DFT results

2H-AlP, +2% uniaxial strain along [1-100] / PBEsol / calculated smallest direct gap 2.100 eV; vs experimental value: unstrained AlP (zincblende, F-43m): smallest direct gap 3.62 eV (300 K, excitonic gap, photoluminescence)
HfSn3O8 (Cmmm) / GW (G₀W₀@PBE) / calculated smallest direct gap 2.978 eV
perite (PbBiO2Cl) / PBE / calculated smallest direct gap 2.065 eV; vs experimental value: optical gap 2.45 eV (at an unstated temperature, by diffuse reflectance, on a powder)
Ga2InP2As (Imm2) / r2SCAN / calculated smallest direct gap 1.229 eV
Ca3PSb (Pmm2), -0.75% biaxial strain in the (010) plane / r²SCAN+D3(BJ) / calculated smallest direct gap 0.716 eV
Hf2TiSnS8, sheet, +3.2% biaxial strain in its plane / PBEsol / calculated smallest direct gap 0.817 eV
ZrSe2, 2D slab / PBEsol / calculated smallest direct gap 1.059 eV
rock-salt PbTe (Fm-3m), +2% biaxial strain in the (001) plane, other dimensions held / PBE0 / calculated smallest direct gap 1.780 eV; vs experimental value: unstrained PbTe (rocksalt, Fm-3m): smallest direct gap 0.32 eV (300 K)
perovskite BaZrS3 (Pnma), +3% biaxial strain in the (010) plane, other dimensions held / GLLB-SC / calculated smallest direct gap 2.356 eV; vs experimental value: unstrained BaZrS3 (distorted perovskite, Pnma): band gap 1.85 eV (ceramic, optical measurement)
HfTiS4 (Pc) / HSE06 / calculated smallest direct gap 1.441 eV
Sc2In3GaN6 (Cm), +1.2% biaxial strain in the (001) plane / LDA / calculated smallest direct gap 1.189 eV
Li2Al2SiGe3O12 (P1), -0.8% uniaxial strain along [100] / HSE06@PBE / calculated smallest direct gap 5.611 eV
LiH2N (I-4) / HSE06@PBE / calculated smallest direct gap 5.200 eV
ScInAl2N4 (P3m1), at 1.5 GPa / GW (G₀W₀@PBE) / calculated smallest direct gap 2.576 eV
InGaN2 (P-4m2) / GW (G₀W₀@PBE) / calculated smallest direct gap 0.899 eV; vs experimental value: In0.5Ga0.5N (alloy, wurtzite, P63mc): band gap 1.75 eV (film, 295 K, optical absorption)
SnMgO2 (P4mm) / SCAN / calculated smallest direct gap 2.304 eV
Sn4S2TeSe (Pm) / optB88-vdW / calculated smallest direct gap 0.822 eV
Pb2HfTiO6 (P4mm) / HSEsol / calculated smallest direct gap 3.417 eV
Li2NbBiO6 (R-3) / PBE / calculated smallest direct gap 1.526 eV
InGa5N6 (Cm), +2% uniaxial strain along [100] / PBE0@PBE / calculated smallest direct gap 2.973 eV
SrMgF4 (Cmc21) / PW91 / calculated smallest direct gap 6.835 eV
LaMnPO (P4/nmm), at 4 GPa / r2SCAN / calculated smallest direct gap 1.091 eV; vs experimental value: LaMnPO (P4/nmm) at ambient pressure: band gap 1.0 eV (295 K, infrared transmission)
TiSiO4 (P2) / r²SCAN+rVV10 / calculated smallest direct gap 4.041 eV
SnSiO4 (Cmmm), +1.5% biaxial strain in the (001) plane / HSE06@PBE / calculated smallest direct gap 3.423 eV